Simulation summary

Crystal	Space group	System	Functional	Remark	Result	experimental value
Sb4SSe3Te2	Cm	sheet, 1 layer	r2SCAN+rVV10	doubtful	IP 5.79 eV	-
Li2Na2TeSe(11-20) slab	R3m	film 7.1 angstroms in thickness	PBEsol+D3(BJ)	doubtful: it includes the strain energy of another functional's geometry	γ_surf 0.49 J m-2	-
hexagonal WSi2	P6222	(0001) surface, 6.6 Å film	PW91	-	workfunction 4.35 eV	WSi2 (I4/mmm): work function 4.7 eV (approximate mid-value of reported values)
IrCaO3	Cmcm	Ta-on-Ir substitution (Ta_{Ir}), substitution level 1/6	DFT (PBEsol)	-	a 3.134 angstrom; unit-cell edge length b 9.803 angstrom; length of lattice vector c 7.311 angstrom; average distance from the dopant site to its 6 nearest neighbors 1.995 angstrom; per-atom volume change ΔV/V0 0.934 %	-
GaGdMg	P-62m	Si-on-Ga substitution (Si_{Ga}) (next to 6 Gd and 3 Mg), 11.1% Si substitution	DFT (r2SCAN)	-	net spin magnetic moment per cell 64.25 Bohr magnetons; maximum atom-resolved spin moment 7.108 Bohr magnetons	-
ordered Na2Se0.25S0.75	Pm-3m	-	DFT (PBEsol)	-	relative permittivity εr (electronic contribution, averaged over directions) 3.659; static refractive index n(0) averaged over directions 1.913; birefringence (ne − no) 0.000	-
La2OSe2	P21/c	-	PBE+D3(BJ)	doubtful	electron band mass 1.36 m_0	-
β-Si3N4	P63/m	Ga substituting for Si, 1 in 12	PW91	doubtful: it includes the strain energy of another functional's geometry	substitution energy E_sub 3.35 eV	-
perovskite MgKF3	-	neutral K-site vacancy (V_{K}), periodic cell with 40 atoms	DFT (PBEsol)	doubtful	net spin magnetic moment per cell 0.204 Bohr magnetons; maximum atom-resolved spin moment 0.008 Bohr magnetons	-
orthorhombic PtSi	Pnma	(001) surface, 14.8 Å film	DFT (PBEsol)	-	workfunction 4.79 eV	PtSi (Pnma): work function 5.4 eV (approximate mid-value of reported values)
BiSbS3	Cm	sheet, 1 layer	LAK	doubtful	IP 6.52 eV	-
Ga2CO	P3m1	neutral O vacancy, 36-atom cell	MS2	-	N(E) within ~0.4 eV of EF 0.163 states/eV per atom	-
antifluorite SnMg2	-	neutral Mg self-interstitial (Mg_{i}), periodic cell with 24 atoms	DFT (PBE)	-	N(E) within ~0.4 eV of EF 0.195 states/eV per atom	-
AlGaIn2P4(11-20) slab	P3m1	film 6.1 angstroms in thickness	HSE06@PBE	-	calculated E_gap 1.85 eV	bulk Al0.25Ga0.25In0.5P (alloy, F-43m): band gap 2.25 eV (disordered alloy, at direct-indirect crossover composition)
MgZnO2	P3m1	neutral Zn-on-Mg antisite, 36-atom cell	DFT (PBE)	-	mean outward displacement of first-shell atoms from the defect site 0.015 angstrom; largest displacement of a host atom 0.026 angstrom	-
NbZrHfS6	P3m1	neutral Nb-on-Hf antisite (Nb_{Hf}), periodic cell with 36 atoms	PBE+D3(BJ)	-	N(E) within ~0.4 eV of EF 0.345 states/eV per atom	-
bcc Fe	-	-	DFT (PBEsol)	-	total magnetic moment per atom 2.11 μB/atom	saturation moment per atom 2.2 μB (bcc)
BiSbSe3	R3m	two-dimensional structure, 2-layer slab	r2SCAN+D3(BJ)	doubtful	CBM depth below vacuum 4.89 eV	-
Rh4MgCaO8	F-43m	-	hybrid DFT (HSE06)	doubtful: it includes the strain energy of another functional's geometry	energy of mixing ΔE_mix (reference states: MgRh2O4 and CaRh2O4, both in space group Fd-3m) 16.40 meV/atom	-
MgTiAgTl	-	(110) film, about 10 Å thick, with Pb for the outermost Tl	DFT (r2SCAN)	-	total magnetic moment per atom 0.37 μB/atom	-
MoZrS4	P-6m2	W-on-Mo substitution (W_{Mo}), substitution level 1/4	rev-vdW-DF2	-	substitution energy E_sub 0.19 eV	-
NiHfGeSi(0 1 0) slab	P21/m	film 3.7 angstroms in thickness	DFT (LDA)	-	workfunction 4.51 eV	-
PdCoIr2Si8	Cmmm	Fe substituting for Ir, 1 in 4	AM05	-	N(E) within ~0.4 eV of EF 0.326 states/eV per atom	-
wurtzite GaN(10-10) slab	-	film 5.5 angstroms in thickness	DFT (r2SCAN)	doubtful: it includes the strain energy of another functional's geometry	γ_surf 1.70 J m-2	-